First-principles data

According to PBE+U, EuH2 [Fm-3m] (remark: doubtful) has an electronic DOS in a window of about ±0.2 eV centered on the Fermi energy of 0.092 states/eV per atom and a spin polarization ratio near the Fermi energy of 97.19 %.
At the LAK level, GeSi2C2Sn [Imm2] shows an E<sub>f</sub> of 0.44 eV per atom.
At the PBEsol level, 2H-copper(I) aluminate shows a lattice parameter along the a axis of 2.851 Å, a lattice constant c of 11.29 Å, a crystal density of 5.124 g/cm3, a mean nearest-neighbour distance of 1.869 Å, a smallest first-neighbour distance of aluminum of 1.908 Å and a longest center-to-vertex distance in the Al coordination polyhedron of 1.908 Å. Experiment gives it a = 2.863, c = 11.314 Å. Experiment gives CuAlO2 (rhombohedral, R-3m) a density of 5.104 g/cm³ (X-ray).
At the EAM (force field) level, FePtNi [P3m1, trigonal] shows a mean atomic volume of 12.1 A^3/atom.
At the MACE-MPA-0+D3(BJ) (machine-learned potential) level, In<sub>2</sub>AlAs<sub>3</sub> [P3m1, trigonal] (remark: without LO-TO splitting) shows a highest-frequency Γ mode without LO–TO splitting of 344 cm-1.
According to PBEsol, indium monobismuthide (InBi) [Immm, orthorhombic] (uniaxial [100] strain of -1%) has a mean atomic volume of 28.8 A^3/atom. When unstrained InBi (P4/nmm) is measured, the volume is 29.88 Å³/atom (diffraction).
According to vdW-DF-C09, SbInSe<sub>2</sub>Te [R3m, rhombohedral] has an E<sub>f</sub> of -0.32 eV per atom.
At the rVV10 level, InAlP2 [P-4m2] (on the lattice of GaAlP2) shows an elastic stiffness coefficient c<sub>33</sub> of 137.9 GPa and an elastic stiffness coefficient c<sub>44</sub> of 48.12 GPa.